Computed values

We ran MACE-MPA-0 (machine-learned potential) on Cd2MgO4Zn [P3m1] ((11-20)-plane biaxial strain: -1%) and found that its average volume per atom is 14.4 A^3/atom. We ran DFT-PBEsol on AlC6Ta8Ti [P-6m2] ((0001)-plane biaxial strain: +1.2%) and found that its average volume per atom is 13.0 A^3/atom. When Pb2W [P6222] is calculated with DFT-PBEsol, the average volume per atom is 22.1 A^3/atom. Experiment gives YAlO3 (P63/mmc) a volume of 12.34 Å³/atom (diffraction). We ran DFT (r2SCAN) on YAlO3 [R-3c] and found that its average volume per atom is 10.1 A^3/atom. We ran DFT-PBEsol on O6RuSnSr2 [I4/m] and found that its average volume per atom is 12.7 A^3/atom. We ran DFT (LDA) on Ag2AuCu3Sn2 [Pm] ((001)-plane biaxial strain: -0.5%) and found that its average volume per atom is 15.6 A^3/atom. We ran DFT-PBE on GaAlP2 [P-4m2] (+1% biaxial strain in the (001) plane) and found that its average volume per atom is 21.1 A^3/atom. When MoO4W [P-3m1] is calculated with PET-MAD-S 1.6+D3(BJ) (machine-learned potential), the average volume per atom is 11.6 A^3/atom.